Simulation summary

| compound | symmetry | case | functional | result | experiment |
|---|---|---|---|---|---|
| PdAuAl4 | R-3m, rhombohedral | P = 2.5 GPa | DFT-PBE | lattice constant a 4.205 Å; lattice constant c 20.73 Å; density 6.455 g/cm³; mean distance to the nearest neighbour 2.547 Å; shortest distance from Al to its first shell of neighbours 2.521 Å; longest distance from Al to its first shell of neighbours 2.970 Å | - |
| Ga4PAs3 | Pmm2 | - | GW (G0W0 from PBE) | theoretical band gap 1.22 eV | Ga4PAs3 (alloy, F-43m): band gap 1.72 eV (film, photoluminescence) |
| zinc-blende SiGe | - | biaxial ε_∥ = +1.5%, (001) plane | Tersoff (force field) | energy relative to the unstrained cell 4.460 meV/atom; mean in-plane stress, positive in tension 2.203 GPa | - |
| Nb2WMo | P2/m | - | DFT-PBE | density of states within about 0.2 eV of the Fermi level 0.576 states/eV per atom; mean Fermi velocity 6.811 10⁵ m/s | - |